Calculated properties

MACE-MPA-0 (machine-learned potential) predicts that Ba4Al2Ge2AsP (Pm, #6) (remark: doubtful: it relaxed to a cell whose proportions differ from the given one's by over 8%) has a mean atomic volume of 33 Å³/atom.

SevenNet-0 (machine-learned potential) gives HfGeO4 (I-4m2, #119) a mean atomic volume of 13 Å³/atom. In experiments on HfGeO4 (I41/a), the volume is 10.34 Å³/atom (diffraction).

r2SCAN gives In2Cu2Hf2Se5S (Pm) a mean atomic volume of 24 Å³/atom.

HSE06 gives ZrTi2MoZn2 (Cmmm, #65) (-1.5% uniaxial strain along [001]) a mean atomic volume of 17 Å³/atom.

PET-MAD-S 1.6 (machine-learned potential) predicts that Zn3Ga2Se6 (R3) (-2% biaxial strain in the (10-10) plane) has a mean atomic volume of 23 Å³/atom.

PBEsol gives Au4Pd4Ge (I4/mmm, #139) a mean atomic volume of 16 Å³/atom.

r2SCAN predicts that BaSc2FeO6 (R-3, #148) has a mean atomic volume of 13 Å³/atom.

r2SCAN predicts that LaPd3 (P63/mmc, #194) has a mean atomic volume of 19 Å³/atom. As measured, LaPd3 (Pm-3m) has a volume of 18.89 Å³/atom (diffraction).